crystal, space group, case, functional, remark, ΔEf [eV/atom], measured
Cs2PbZn2S4, C2/m, -, SCAN, doubtful: it includes the strain energy of another functional's geometry, -1.1, -
CoRhPtNi, Pmmm, -, r²SCAN, -, -0.1, -
GeS2, P4_12_12, -, r2SCAN-L, -, -0.3, "GeS2 (P21/c): formation enthalpy -125 kJ/mol (at 298 K, by fluorine bomb calorimetry)"
CdHg3Te4, Pmn2_1, -, PBEsol, -, -0.2, -
LiNi2As2, I4/mmm, -, rSCAN, doubtful: it includes the strain energy of another functional's geometry, -0.4, -
Hf3In2, R-3m, -, PET-OMat-S (machine-learned potential), -, -0.1, -
Sc2PtCu2, I4/mmm, -, LDA, doubtful: it includes the strain energy of another functional's geometry, -0.6, -
KNp2S6, Immm, -, r²SCAN, -, -1.6, -
BeHgZnCdS4, Cm, -, PBEsol, -, -0.6, -
Gd3Ag3Si2Ge, P-62m, -, PET-OMat-S (machine-learned potential), -, -0.6, -
Cd3SiO, Imma, -, r²SCAN, -, -0.2, -
Li2TeBr6, R-3, -, TM, doubtful: it includes the strain energy of another functional's geometry, -1.1, -
MgGa2SnO6, R3, -, SevenNet-0 (machine-learned potential), -, -2.0, -
Ir8Li3ZnGe4, I4/mmm, -, LDA, doubtful: it includes the strain energy of another functional's geometry, -0.3, -
Sn3GeSi2, C222_1, -, SCAN, -, 0.1, -
CaLa2O4, Fd-3m, -, PBEsol, -, -3.2, -
RhNi2Cu5, C2/m, -, MACE-MPA-0 (machine-learned potential), -, 0.0, -
BaCa3S4, Cmmm, ordered variant in Imma, RPA@r2SCAN, -, -2.5, -
CaRh2Sn7, I4/mmm, -, r²SCAN, -, -0.4, -
MnFe2Ni5, Cmmm, -, LDA, doubtful: it includes the strain energy of another functional's geometry, 0.0, -
Cu2In3Sn, Cmmm, -, PET-OMAD-S (machine-learned potential), -, 0.2, -
Sc6Zn6SnPb2, C2/m, -, PBEsol, -, -0.4, -
PdAuGa2, P4/mmm, -, SevenNet-l3i5 (machine-learned potential), doubtful: it relaxed to a cell whose proportions differ from the given one's by over 8%, -0.3, -
Y3In4Al2, C2/m, -, HSE06, -, -0.5, -
Ti2Sn, P6_3/mmc, -, PBEsol, -, -0.4, -
ZrTiSe4, P2/m, -, HSE06, doubtful: it includes the strain energy of another functional's geometry, -1.4, -
Ti2Ta2W2C3, C2/m, -, r²SCAN, -, -0.6, -
In6Rh2Pt, P-3m1, -, LDA, doubtful: it includes the strain energy of another functional's geometry, -0.2, -
Hf3SnC2 MAX phase, -, -, r²SCAN, -, -1.0, -
Mn2Te, Cmcm, -, rVV10, not the ground state; doubtful: a reported test of magnetic order or of stability may not show what is said of it, 0.0, -
RhPdIn2, P4/mmm, "initial space group P4/mmm, form 1", vdW-DF-cx, doubtful: it includes the strain energy of another functional's geometry, -0.5, -
Ni3Au2AgPb2, Amm2, -, PET-OMat-S (machine-learned potential), -, 0.2, -